First-principles data

compound, symmetry, system, functional, remark, highest-frequency Γ mode without LO–TO splitting [cm-1], measured
Mg2ZnO3, Immm, "-2.4% biaxial strain in the (010) plane, other dimensions held", DFT-PBEsol, without LO-TO splitting, 536, -
YAuOS, P3m1, -, SevenNet-l3i5 (machine-learned potential), without LO-TO splitting, 472, -
GaAlSb2, R3m, "+1.5% biaxial strain in the (0001) plane, other dimensions held", PET-MAD-S 1.6 (machine-learned potential), without LO-TO splitting, 311, -
SrAl2SnO6, Imm2, -, rigid-ion Morse (force field), without LO-TO splitting, 872, -
Ge3Si, P-6m2, -1.5% uniaxial strain along [0001], Tersoff (force field), without LO-TO splitting, 438, -
Ta2Nb2WP5, R-3m, -, PET-OMat-S (machine-learned potential), without LO-TO splitting, 375, -
Mg5S3Se2, R3m, -, MACE-MPA-0 (machine-learned potential), without LO-TO splitting, 390, -
SnSi3, R3m, on the lattice of GeSi3, CHGNet 0.3.0 (machine-learned potential), without LO-TO splitting, 432, -
Ge5Si3, P3m1, -2.4% uniaxial strain along [11-20], DFT-PBEsol, without LO-TO splitting, 477, -
B2NP, P-6m2, -, r2SCAN+rVV10, without LO-TO splitting, 1361, -
cubic CaF2, -, +1.5% uniaxial strain along [110], DFT-r2SCAN, without LO-TO splitting, 329, "unstrained CaF2 (fluorite, Fm-3m): highest zone-centre phonon = 320 cm⁻¹ (Raman spectroscopy)"
Na2PtO2, Immm, -1.2% biaxial strain in the (001) plane, DFT (LDA), without LO-TO splitting, 572, -
WC-type NbN, P-6m2, +0.75% biaxial strain in the (0001) plane, DFT (LDA), without LO-TO splitting, 554, -
Li2CuP, Cmcm, -, PET-OMat-S (machine-learned potential), without LO-TO splitting, 423, -
WO3, Pm-3m, -, DFT-PBEsol, without LO-TO splitting, 576, -
rutile TiO2, P42/mnm, +1.5% biaxial strain in the (001) plane, DFT (LDA), without LO-TO splitting, 788, "unstrained TiO2 (rutile, P42/mnm): highest zone-centre phonon = 826 cm⁻¹ (B2g, highest Raman-active mode)"
Sr2ZnMoO6, Fm-3m, -, PET-MAD-S 1.6 (machine-learned potential), without LO-TO splitting, 833, -
Al5As2Sb3, I-4m2, "+1.5% biaxial strain in the (001) plane, other dimensions held", PBE+D3(BJ), without LO-TO splitting, 349, -
HgCdSTe, P3m1, "+1.5% uniaxial strain along [11-20], other dimensions held", PET-OMAD-S (machine-learned potential), without LO-TO splitting, 232, -
HfSiO4, Cmmm, -3% biaxial strain in the (001) plane, DFT-PBE, without LO-TO splitting, 897, unstrained HfSiO4 (I41/amd): highest zone-centre phonon = 1018 cm⁻¹ (Raman spectroscopy)
Ag2Sb, R-3m, -, PET-OMAD-S (machine-learned potential), without LO-TO splitting, 152, -
MgZnGe2O6, R3, -, MACE-MPA-0 (machine-learned potential), without LO-TO splitting, 679, -
PbZrO3, P4mm, -, WC, without LO-TO splitting, 567, -
Sr2PbSnO6, P4/mmm, -, SevenNet-0 (machine-learned potential), without LO-TO splitting, 684, -
PdCu3, Pm-3m, on the lattice of PdAu3, DFT-PBE, without LO-TO splitting, 71, -
TaZrCu, I4mm, -, MACE-MPA-0 (machine-learned potential), without LO-TO splitting, 157, -
monoclinic AlNbO4, C2/m, "-4.5% biaxial strain in the (001) plane, other dimensions held", DFT-PBE, without LO-TO splitting, 966, -
Pb2SbBr, P3m1, on the lattice of Pb2SbI, DFT-PBE, without LO-TO splitting, 113, -
Hf2CoPd3Si4, C222, -, MACE-MPA-0 (machine-learned potential), without LO-TO splitting, 492, -
GaAlAsSb, R3m, +3% shear strain between [1-100] and [11-20], DFT-PBEsol, without LO-TO splitting, 327, -
GaAlN2, R3m, +1% biaxial strain in the (0001) plane, DFT-PBE, without LO-TO splitting, 685, -
rock-salt ZnTe, Fm-3m, -, PET-OMat-S (machine-learned potential), without LO-TO splitting, 42, "ZnTe (zinc blende, F-43m): highest zone-centre phonon = 177 cm⁻¹ (single crystal, 300 K, off-resonance Raman)"